When HfZrVTe6 (space group Cm) (spin-polarized, FM) is calculated with r²SCAN+D3(BJ), the magnetic moment is 0.19 μB/atom. We ran HSE06 on ZnTl3AsSe4 (space group P1) ((001) plane strained biaxially by -0.5%) and found that its maximum distance from Tl to its first-shell neighbors is 2.719 angstrom and its (001) out-of-plane strain is 0.317 %. When carbon diselenide (space group P4_2/mnm) (at 4 GPa) is calculated with rVV10, the effective mass of electrons is 0.54 m0. We ran SevenNet-l3i5 (machine-learned potential) on MgSc2Zr (space group P4/mmm) (remark: doubtful: it relaxed to a cell whose proportions differ from the given one's by over 8%) and found that its ΔE_f is -0.01 eV atom⁻¹. We ran r²SCAN on W2Fe3Si (space group P6_3/mmc) (++− spin pattern) (remark: doubtful) and found that its ΔE vs. the FM-start solution is 274.7 meV per Fe atom. We ran TASK on ZrPtGe (space group Pnma) and found that its average DOS within approximately ±0.4 eV of the Fermi level is 0.195 states/eV per atom. When Mg2V2O7 (space group P-1) (+0.5% uniaxial strain along [010]) is calculated with r²SCAN, the V/N is 12.1 Å³/atom. Experimentally, unstrained Mg2V2O7 (P-1) has a volume of 12.13 Å³/atom (diffraction). We ran WC on UGa3 (space group P4/mmm) (remark: not the ground state) and found that its magnetic moment is 0.00 μB/atom. We ran WC on ordered InSn0.5Ge0.5S2 (space group P2/m) (remark: doubtful: it includes the strain energy of another functional's geometry) and found that its ΔE_f is -0.47 eV atom⁻¹. We ran HSE06 on elemental selenium (space group Pm-3m) and found that its calculated E_gap is 0.00 eV. When Se (trigonal) is measured, the band gap is 1.8 eV (300 K, direct). When C9H8BrNS (space group P-1) is calculated with rVV10 (remark: doubtful), the effective mass of electrons is 3.69 m0. When PbZn2SnS4 (space group Pmmm) is calculated with LDA, the average DOS within approximately ±0.2 eV of the Fermi level is 0.209 states/eV per atom.